Simulation summary

N12-SX gives Al8As3Sb5 in Pm a calculated widest gap near the Fermi level of 1.447 eV and a calculated gap between filled and empty levels of 1.447 eV.
SCAN0 predicts that MgZn3S2Te2 in Pm has a calculated widest gap near the Fermi level of 2.495 eV and a calculated gap between filled and empty levels of 2.495 eV.
HSE predicts that gold substituting for lead in hexagonal AsPbRb in P63mc (1 out of 8) (remark: doubtful) has a calculated widest gap near the Fermi level of 0.302 eV, a net spin moment of the cell of 0.000 μB and a largest spin moment on one atom of 0.000 μB.
DD-PBE0 gives a neutral native oxygen interstitial in monoclinic BiLaO3 in P21/c (40-atom host supercell) a calculated widest gap near the Fermi level of 2.549 eV and a calculated gap between filled and empty levels of 0.959 eV.
HSE gives orthorhombic Cd2O4Sn in Pbam a calculated widest gap near the Fermi level of 2.070 eV and a calculated gap between filled and empty levels of 2.070 eV.
When GaSe (P-6m2) is measured, the band gap is 2.0 eV (300 K). N12-SX predicts that ε-GaSe has a calculated widest gap near the Fermi level of 1.907 eV and a calculated gap between filled and empty levels of 1.907 eV.
r2SCANh gives aluminum substituting for gallium (3-fold site) in tetragonal Ga3Mo in P42/mnm (1 out of 24) a calculated widest gap near the Fermi level of 0.615 eV and a calculated gap between filled and empty levels of 0.615 eV.
HSE12 gives LuBiO4 in C2/c a calculated widest gap near the Fermi level of 3.125 eV and a calculated gap between filled and empty levels of 2.887 eV.
evGW@r2SCAN predicts that Te substituting for I (next to 4 K and 2 Na) in K3Na2I5 in Immm (1 in 15) (remark: doubtful) has a calculated widest gap near the Fermi level of 3.437 eV.
r²SCAN gives aluminum substituting for mercury (site 1 of 2) in tetragonal BCuHg2S4 in I-4 (1 out of 8) a calculated widest gap near the Fermi level of 0.423 eV and a calculated gap between filled and empty levels of 0.000 eV.
HSE predicts that a neutral Sb-on-In antisite (site 5 of 5) in In5Al3As6Sb2 in P1 (32-atom cell) has a calculated widest gap near the Fermi level of 0.272 eV and a calculated gap between filled and empty levels of 0.272 eV.
Experiment gives undoped BaO (rocksalt, Fm-3m) a band gap of 4.0 eV. HSE predicts that silicon substituting for oxygen in rock-salt BaO (12.5% Si-doped) has a calculated widest gap near the Fermi level of 0.739 eV, a calculated gap between filled and empty levels of 0.000 eV, a net spin moment of the cell of 2 μB and a largest spin moment on one atom of 0.504 μB.